* orthorhombic Pt2GeSi (Pmn21), (100) surface plane, 9.1 Å thick: PBEsol average DOS within approximately ±0.2 eV of the Fermi level 0.372 states/eV per atom
* fcc Ag, (111) surface plane, 7.0 Å thick: PBE (remark: doubtful: it includes the strain energy of another functional's geometry) surface energy per unit area 0.70 J/m2 [experimental value: Ag (Fm-3m): mean surface energy = 1.12 J/m² (at the melting point)]
* hexagonal MoTaS4 (P-6m2), Cl on the S site (Cl_S) (next to 3 Mo), 1 out of 16: PBE+D3(BJ) lattice parameter a 3.228 angstrom, length of lattice vector c 11.89 angstrom, ⟨dNN⟩ (dopant site, 3-fold coordination) 2.481 angstrom, ΔV/V (per-atom volumes) -0.892 %
* Hf5TiC6 (C2/m), (100) surface, 14.5 Å film: PBEsol average DOS within approximately ±0.2 eV of the Fermi level 0.255 states/eV per atom
* zinc-blende BiIn, (110) surface plane, 9.5 Å thick: PBEsol electron affinity 3.95 eV
* monoclinic Ti3ZrSO7 (Cm): r2SCAN (remark: doubtful: it includes the strain energy of another functional's geometry) mixing energy relative to ZrTi3O8 and ZrTi3S8 in the Cm structure 119.2 meV per atom
* rhombohedral SnSi4C5 (R3m): MS2 (remark: doubtful: it includes the strain energy of another functional's geometry) E_f 0.05 eV per atom
* hexagonal NbTaC2 (P-6m2), (11-20) surface plane, 9.1 Å thick: PBEsol surface energy per unit area 2.79 J/m2
* WMoSe2Te2 (Pm), sheet, 2 layers: PBEsol (remark: doubtful) electron affinity 3.83 eV
* trigonal Sn2SSeTe2 (P3m1), Bi on the Te site (Bi_Te) (site 2 of 2), Bi doping level: 12.5%: PBE+D3(BJ) average DOS within approximately ±0.4 eV of the Fermi level 0.454 states/eV per atom
* hexagonal MoNbN2 (P-6m2): SevenNet-l3i5 (machine-learned potential) volume 10.6 Å³/atom
* LiC6 (P6/mmm), (10-10) surface, 14.9 Å film: PBE average DOS within approximately ±0.2 eV of the Fermi level 0.255 states/eV per atom
* monoclinic In8TeSeS6 (Cm): WC harmonic mean of the directional hole effective masses 0.810 m_e
* L12 PtAu3 (Pm-3m): EAM (force field) bulk modulus 141 GPa
* Hf2SSe2Te (P3m1), Br substituting for Te, 11.1% Br: r2SCAN+D3(BJ) lattice parameter a 3.762 angstrom, length of lattice vector c 12.58 angstrom, ⟨dNN⟩ (dopant site, 3-fold coordination) 2.792 angstrom, ΔV/V (per-atom volumes) -0.388 %
* monoclinic SnIr3O8 (P2/m), neutral interstitial H (H_i), 24-site supercell: PBEsol maximum displacement of a host atom from its unrelaxed position 0.273 angstrom
* tetragonal CaFCl (P4/nmm), neutral Cl vacancy (V_Cl), 24-atom supercell at +0.75% (001) epitaxial strain: HSE06@PBE (remark: doubtful) net spin magnetization integrated over the cell 1 μ_B
* Al2NiCo, (110)-oriented slab, ca. 10 Å thick, outermost aluminum exchanged for copper: PBE magnetic moment 0.16 Bohr magnetons per atom
* trigonal Zn3Be3Se3Te2S (P31m): MACE-MPA-0 (machine-learned potential) Hill-averaged shear modulus GH 30.43 GPa, polycrystalline Young's modulus (Hill) 78.35 GPa, largest normal-mode wavenumber at the simulation cell's Brillouin-zone center 466.6 cm^-1, ν_VRH 0.287, polycrystalline P-wave velocity 4.641 km/s, transverse acoustic velocity vT in polycrystalline form 2.535 km/s
* Li4NH (I41/a), (001) surface, 7.4 Å film: LAK electron affinity 1.54 eV
* Bi2Sb2SeTe5, neutral Se-on-Te antisite defect (Se_Te) (next to 1 Bi and 2 Sb) in a sheet, 20-site supercell: PW91 (remark: doubtful) ionization energy 5.30 eV
* orthorhombic TlAsCl4 (Cmmm): HSEsol calculated E_gap 1.59 eV
* tetragonal AlGa4N5 (I-4), C on the N site (C_N) (next to 4 Ga), 1 out of 15: PBEsol (remark: doubtful: the moment doesn't fit the electron count, so bands are partly filled on this k-mesh) net spin magnetization integrated over the cell 0.771 μ_B, largest local spin magnetic moment μ_spin 0.173 μ_B
* monoclinic Al6MoTi (C2/m), Cd on the Al site (Cd_Al) (next to 8 Al, 3 Mo and 1 Ti), 1 out of 18: MS2 average DOS within approximately ±0.4 eV of the Fermi level 0.292 states/eV per atom
* Ni3Fe2, (100)-oriented slab, ~7 Å thick ({211} of the parent cubic lattice), outermost Fe replaced by Pt: PBEsol average DOS within approximately ±0.2 eV of the Fermi level 1.160 states/eV per atom, degree of spin polarisation around EF -50.87 %, largest local spin magnetic moment μ_spin 2.645 μ_B
* orthorhombic NiPtGe2 (Pmn21), (100) surface plane, 5.4 Å thick: r2SCAN surface energy per unit area 1.38 J/m2
* monoclinic Al11La3 (C2/m): r2SCAN lattice parameter a 13.83 angstrom, length of lattice vector b 10.10 angstrom, length of lattice vector c 4.427 angstrom
* rhombohedral Ta4ZrC5 (R-3m), W on the Ta site (W_Ta) (site 2 of 2), W doping level: 25%: PBE average DOS within approximately ±0.4 eV of the Fermi level 0.337 states/eV per atom
* orthorhombic TiGeSi (F222), (110) surface plane, 8.5 Å thick: PBEsol vacuum work function 4.07 eV
* Ga2NP (P3m1), (11-20) surface, 3.5 Å film: PW91 ionization energy 5.51 eV
* stishovite (SiO2) (P42/mnm), (110) surface plane, 14.8 Å thick: PBE calculated E_gap 3.80 eV [experimental value: bulk SiO2 (P42/mnm): optical gap = 8.75 eV (single crystal, 290 K, optical absorption threshold)]
* C15 ZrZn2 (Fd-3m), neutral Zn-on-Zr antisite, 24-atom cell, Zn-rich: AM05 (remark: doubtful: it includes the strain energy of another functional's geometry) defect formation enthalpy ΔHf -0.31 eV